Computed values

| Compound | Symmetry | System | lab value | Method | Result |
|---|---|---|---|---|---|
| Al2 Mn3 Pd1 Zr2 | P3m1 | -1.6% (10-10) biaxial strain | - | DFT-PBEsol | lattice parameter c 8.030 angstrom; crystal density 6.703 g/cc; mean nearest-neighbour distance 2.538 angstrom; shortest Pd–neighbor distance in the first coordination shell 2.548 angstrom; maximum first-shell Pd–neighbour separation r_max 2.901 angstrom; perpendicular strain ε⊥ along the (10-10) normal 1.496 % |
| Fe1 Rh1 Ti4 | P4/mmm | uniaxial strain ε = -1.5% along [110] | - | WC | average DOS within approximately ±0.2 eV of the Fermi level 0.854 states/eV per atom |
| O3 W1 | P-42_1m | +1.5% (110) biaxial strain | unstrained O3 W1 (P21/c): volume 13.22 Å³/atom (diffraction) | MACE-MPA-0 (machine-learned potential) | V/N 15 A^3/atom |
| Ti5WFe4 | P4/mmm | at 4 GPa | - | optB86b-vdW | calculated band gap Eg 0.0 eV |
| Au2 Sc3 Si4 | C2/m | - | - | DFT-r2SCAN | heat of formation -0.7 eV per atom |
| Li3 O4 Pu1 | I4/mmm | - | - | DFT-r2SCAN | V/N 10 A^3/atom |
| Ag1 Cu2 In2 Pd3 | R3m | - | - | DFT-HSE06 | heat of formation -0.4 eV per atom |
| Al2 As7 B3 Ga2 | R3m | under 15 GPa | - | DFT-HSE06 | calculated minimum direct band gap 1.140 eV |
| Ge1 Na1 P1 | R3m | - | - | DFT-PBEsol | elastic-constant Debye temperature TD 344.7 K |
| Hf8 Mo1 | I4/mmm | - | - | DFT (LDA) | average DOS within approximately ±0.2 eV of the Fermi level 1.495 states/eV per atom |
| In1 N4 Sc3 | Imm2 | using the GaSc3N4 cell parameters | - | PET-MAD-S 1.6 (machine-learned potential) | Voigt–Reuss–Hill shear modulus 59.49 GPa; isotropic Young's modulus in the Voigt–Reuss–Hill (VRH) scheme 162.6 GPa; νH 0.366; polycrystalline longitudinal sound velocity 7.538 km/s; isotropic aggregate VS 3.463 km/s; elastic-constant Debye temperature TD 496.8 K |
| Hf1 S2 Se2 Sn2 Te2 | C2/m | - | - | rev-vdW-DF2 | average DOS within approximately ±0.2 eV of the Fermi level 0.266 states/eV per atom |
| Na3ClI2 | Imm2 | - | - | DFT-HSE06 | heat of formation -1.5 eV per atom |
| Br1 Cl5 Cs2 Si1 | I4mm | - | - | DFT-PBEsol | second-order elastic constant C13 8.32 GPa; second-order elastic constant C33 16.83 GPa; second-order elastic constant C44 7.44 GPa; νH 0.271; polycrystalline longitudinal sound velocity 2.436 km/s; isotropic aggregate VS 1.366 km/s |
| Mo3VSe4Te4 | Pm | - | - | rev-vdW-DF2 | calculated band gap Eg 0.0 eV |
| Mo5 Nb6 Ni1 | Immm | - | - | DFT-HSE06 | V/N 16 A^3/atom |